DFT results

When AlGa3P2As2 [P3m1] (at 4 GPa) is calculated with Hartree-Fock, the theoretical bandgap is 7.1 eV.
We ran HSE06 hybrid DFT on monoclinic sodium diselenide [No. 12] and found that its theoretical bandgap is 1.7 eV.
When Ba2GaNbO6 [Fm-3m] is calculated with HSE06 hybrid DFT, the theoretical bandgap is 4.8 eV.
We ran r2SCAN+SOC on tetragonal YTiInAl [No. 99] (remark: not the ground state) and found that its theoretical bandgap is 0.0 eV.
When monoclinic ZnPt2Si2 [No. 12] is calculated with HSE12, the theoretical bandgap is 0.0 eV.
When CsAu (Pm-3m) is measured, the optical gap is 2.6 eV (optical absorption). We ran vdW-DF-cx on CsAu [Cmcm] (remark: doubtful: the gap is so narrow that the bands may be crossed or inverted) and found that its theoretical bandgap is 0.1 eV.
When monoclinic Nb2Ta3 [No. 12] (on the lattice of Nb2Mo3) is calculated with DFT (PBEsol), the theoretical bandgap is 0.0 eV.
When trigonal Ge4PbC3 [No. 156] (on the lattice of Ge4SnC3) is calculated with DFT (PBEsol), the theoretical bandgap is 0.0 eV.
We ran DFT (PBEsol) on hexagonal SrAlGa4 [No. 191] (on the lattice of SrMgGa4) and found that its theoretical bandgap is 0.0 eV.
We ran HSE06 hybrid DFT on LT-TiPtGe (+1.5% biaxial strain in the (110) plane) and found that its theoretical bandgap is 1.5 eV.
When tetragonal RbLiWO4 [No. 82] (-3.6% uniaxial strain along [001], other dimensions held) is calculated with r2SCAN0, the theoretical bandgap is 7.8 eV.
We ran HSE06 hybrid DFT on trigonal Hf4S5Te3 [No. 156] and found that its theoretical bandgap is 0.0 eV.
We ran WC on monoclinic Y2Ag2Se3S [No. 8] (at 6 GPa) and found that its theoretical bandgap is 1.4 eV.
We ran DFT-LDA on triclinic AsCl2Br [No. 1] (at 2 GPa) and found that its theoretical bandgap is 1.4 eV.
We ran r2SCANh+SOC on yellow-phase cesium lead iodide and found that its theoretical bandgap is 2.6 eV.
When cubic V4Fe3W [No. 229] is calculated with r2SCAN meta-GGA (remark: doubtful), the theoretical bandgap is 0.0 eV.